Calculations on RbAg2F5 [#15] with r²SCAN yield a volume of 17.8 Å³ per atom.
Calculations on Ti2VB2 [#71] with r²SCAN yield a volume of 11.3 Å³ per atom.
With r²SCAN, we obtain for NiCuAl [#194] a volume of 11.8 Å³ per atom.
With r²SCAN, we obtain for BiAsO4 [#31] a volume of 14.6 Å³ per atom. When BiAsO4 (P21/c) is measured, the volume is 13.35 Å³/atom (diffraction).
Calculations on Zr5Hg3 [P4/mmm] with r²SCAN yield a volume of 21.9 Å³ per atom.
With r²SCAN, we obtain for NbSb [Cmcm] a volume of 20.6 Å³ per atom.
With r²SCAN, we obtain for Ce2PuSb2N2 [#12] a volume of 23.0 Å³ per atom.
With r²SCAN, we obtain for WMoCo6 [#187] a volume of 11.5 Å³ per atom.